Simulation summary

orthorhombic YAgCuIn in Imm2, No. 44 by r2SCAN → mean atomic volume 19.6 Å³/atom
rhombohedral Pb5Se4Te in R-3m, No. 166, at 4 GPa by GFN1-xTB (tight binding) → mean atomic volume 25.8 Å³/atom
monoclinic titanium trisulphide (TiS3) in P21/m, No. 11 by rVV10 → mean atomic volume 19.1 Å³/atom [observed: volume 18.12 Å³/atom (293 K, diffraction)]
trigonal Al2WO6 in P-31m, No. 162, at 10 GPa by r2SCAN → mean atomic volume 9.0 Å³/atom
tetragonal Ag2CdGeTe4 in I-42m, No. 121 by r2SCAN → mean atomic volume 32.3 Å³/atom
trigonal CsYHgBr6 in P312, No. 149, at 1 GPa by LDA → mean atomic volume 34.0 Å³/atom
tetragonal Ca2Ag in I4/mcm, No. 140 by PET-OMat-S (machine-learned potential) → mean atomic volume 31.4 Å³/atom
monoclinic SbPTeSe2 in Cm, No. 8 by rVV10 → mean atomic volume 28.3 Å³/atom